Simulation summary

LDA predicts that ordered Mg0.5Hg0.5Se [P-4m2] has an average volume per atom of 26.9 Å³/atom.

Measurements on unstrained In0.5Ga0.5P (alloy, F-43m) find a band gap of 1.9 eV (298 K, direct, random alloy (disordered Ga/In)). GW (G0W0 from PBEsol) predicts that CuAu-ordered In0.5Ga0.5P (+3% biaxial strain in the (001) plane) has a theoretical lowest direct band-gap energy E_dir of 1.094 eV.

optB88-vdW gives tetragonal barium peroxide [I4/mmm] (-1% uniaxial strain along [100]) a hole effective mass (harmonic mean over directions) of 3.071 m_e, a strain energy of 0.563 meV/atom and a uniaxial stress (+ tensile, − compressive) of -1.028 GPa.

PBEsol gives TiSiO4 (titanium orthosilicate) [F-43m] (on the lattice of GeSiO4) a ⟨d_NN⟩ (Ti site, 4-fold coordination) of 1.744 angstrom.

MACE-MPA-0 (machine-learned potential) predicts that MgGeN2 (magnesium germanium nitride) [P-6m2] has a bulk modulus B of 155 GPa.

optB86b-vdW gives Mn3RuSi4 [R3] (at 4 GPa) an electronic DOS in a window of about ±0.2 eV centered on the Fermi energy of 0.673 states/eV per atom, a degree of spin polarisation around E_F of -45.33 % and a maximum site-projected spin moment of 0.931 μB.

In experiments on Ga2Pd2Sm (I4/mmm), the volume is 18.52 Å³/atom (298 K, diffraction). SevenNet-l3i5 (machine-learned potential) predicts that Ga2Pd2Sm [I4/mmm] (remark: doubtful: it relaxed to a cell whose proportions differ from the given one's by over 8%) has an average volume per atom of 19.2 Å³/atom.

PBE predicts that Al2Fe13Mn2Sm2 [C2/m] has an E_f of -0.04 eV/atom.

PBE+D3(BJ) gives HfS6SnZr [P3m1] a ρ of 4.880 g/cm^3, a mean nearest-neighbour distance of 2.557 angstrom, a lattice constant a of 3.633 angstrom, a unit cell dimension c of 17.29 angstrom and a ⟨d_NN⟩ (S site, 3-fold coordination) of 2.557 angstrom.

PBE+U gives Fe2MoNiO6 [R3] an E_f of -1.64 eV/atom.

rev-vdW-DF2 gives TiPtS2Se2 [P-3m1] (+3% biaxial strain in the (0001) plane) (remark: doubtful) an electronic DOS in a window of about ±0.2 eV centered on the Fermi energy of 0.363 states/eV per atom.

LDA predicts that SiC (silicon carbide) [Ama2] has an electronic DOS in a window of about ±0.2 eV centered on the Fermi energy of 0.167 states/eV per atom.

WC gives MgPt2In3 [R3m] an E_f of -0.50 eV/atom.

PBE predicts that BaTi2O5 (barium dititanate) [C2/m] (-1.5% biaxial strain in the (001) plane) has a hole effective mass (harmonic mean over directions) of 4.702 m_e, a strain energy of 4.235 meV/atom and an avg. in-plane stress (+ = tension) of -3.363 GPa.

Experimentally, CsBr (CsCl type, Pm-3m) at ambient pressure has a band gap of 7.3 eV (mostly low-temperature values). LDA predicts that CsCl-type cesium bromide [Pm-3m] (at 1.5 GPa) has a theoretical band gap E_g of 4.40 eV.

PET-MAD-S 1.6 (machine-learned potential) predicts that Ge3Si2Sn [C2221] has an E_f of 0.04 eV/atom.

MACE-MPA-0 (machine-learned potential) predicts that ordered PtGe0.5Si0.5 [P21/c] has an E_f of -0.59 eV/atom.

PBE predicts that CHfMoN [P3m1] has an E_f of -0.68 eV/atom.

BLYP gives Ba2O6PbSn [P4/mmm] (remark: doubtful) an electronic DOS in a window of about ±0.2 eV centered on the Fermi energy of 0.194 states/eV per atom.

r2SCAN gives GaN4Sc2Y [C2/m] (-3.6% uniaxial strain along [001]) a CBM effective mass of 0.28 m_e.

r2SCAN predicts that GeO7SiY2 [Cm] has a min. optical phonon freq. at Γ (imag. as negative) of 102.8 1/cm.

GW (G0W0 from PBE) gives N2ScY [P3m1] a theoretical lowest direct band-gap energy E_dir of 2.912 eV.

When NOTa (C2/m) is measured, a = 12.931, b = 3.874, c = 6.698 Å (powder X-ray diffraction, on the paper's own axes). PBEsol predicts that γ-NOTa (+0.8% uniaxial strain along [001]) has a lattice constant a of 13.04 angstrom, a b lattice parameter of 3.861 angstrom, a unit cell dimension c of 6.752 angstrom, a ρ of 8.673 g/cm^3, a mean nearest-neighbour distance of 1.949 angstrom and a minimum first-shell distance around N of 1.916 angstrom.

PBEsol predicts that CoNiPdPt [Pmmm] has an E_f of -0.01 eV/atom.

PBE gives Co6FeMn [P4/mmm] an E_f of 0.05 eV/atom.

AM05 predicts that a 2D slab of SSb6Te8 (+2.4% biaxial strain in its plane) has a strain energy of 8.483 meV/atom and an avg. in-plane σ_2D (tension > 0) of 1.703 N/m.

Experimentally, PtTe2 (P-3m1) has a volume of 24.43 Å³/atom (diffraction). PBEsol predicts that 1T-platinum ditelluride has an average volume per atom of 24.2 Å³/atom.

AM05 predicts that L12 GeNi3 has a min. optical phonon freq. at Γ (imag. as negative) of 175.5 1/cm.

LDA gives NbSe2 [P63/mmc] (at 2 GPa) an electronic DOS in a window of about ±0.2 eV centered on the Fermi energy of 0.818 states/eV per atom.

PBE+U predicts that NiO4Tb2 [Cmce] has an E_f of -3.08 eV/atom.

PET-OMat-S (machine-learned potential) predicts that HfZrC2 [R-3m] (-1.2% uniaxial strain along [1-100]) has a strain energy of 2.229 meV/atom and a uniaxial stress (+ tensile, − compressive) of -4.650 GPa.

SevenNet-0 (machine-learned potential) predicts that PbSi3Sn6 [Cm] has a Hill shear modulus of 13.26 GPa, an aggregate Young's modulus Y (VRH) of 36.30 GPa, a polycrystalline Poisson's ratio ν (Hill average) of 0.369, a v_L (polycrystal) of 3.495 km/s, a polycrystalline shear wave velocity of 1.591 km/s and a θ_D from the mean sound velocity of 168.5 K.